Computed values

wurtzite ZnS in P63mc, Ca substituting for Zn, 1 in 18 by DFT-HSE06 -> theoretical largest gap near EF 3.409 eV, theoretical E_LUMO − E_HOMO 3.409 eV; vs lab value: undoped ZnS (P63mc): band gap 3.87 eV
monoclinic Sb6S2Te7 in #12 by BEEF-vdW -> theoretical largest gap near EF 0.262 eV, theoretical E_LUMO − E_HOMO 0.262 eV
wurtzite cadmium telluride, Ge replacing Te (Ge_{Te}), 12.5% Ge by DFT-PBEsol -> theoretical largest gap near EF 0.340 eV, theoretical E_LUMO − E_HOMO 0.000 eV; vs lab value: CdTe (P63mc): band gap 1.47 eV (film, UV-Vis absorption)
monoclinic KYSiS4 in #4, Hf replacing Y (Hf_{Y}), 1 in 4 by SOGGA11-X -> theoretical largest gap near EF 2.811 eV, theoretical E_LUMO − E_HOMO 2.743 eV, net magnetic moment of the simulation cell (spin only) 1 μ_B, max. atomic spin moment ms 0.600 μ_B
monoclinic CaCuF5 in #15, Sc replacing Ca (Sc_{Ca}), 1 in 4 by Hartree-Fock (remark: not the ground state; doubtful: the run may have ended in a false, metastable or unconverged electronic or spin state) -> theoretical largest gap near EF 14.11 eV, theoretical E_LUMO − E_HOMO 14.11 eV
RbAg3Te2 in P-3m1, neutral H interstitial, 36-atom cell by DFT (LDA) -> theoretical largest gap near EF 1.002 eV, theoretical E_LUMO − E_HOMO 0.178 eV
orthorhombic MgCrGaS4 in #74 by DFT-HSE06 -> theoretical largest gap near EF 1.961 eV, theoretical E_LUMO − E_HOMO 1.961 eV, max. atomic spin moment ms 2.969 μ_B
CoVO4 in C2/m, Sn substituting for V, 1 in 6 by DD-r²SCANH -> theoretical largest gap near EF 1.847 eV, theoretical E_LUMO − E_HOMO 1.847 eV, net magnetic moment of the simulation cell (spin only) 1 μ_B, max. atomic spin moment ms 0.662 μ_B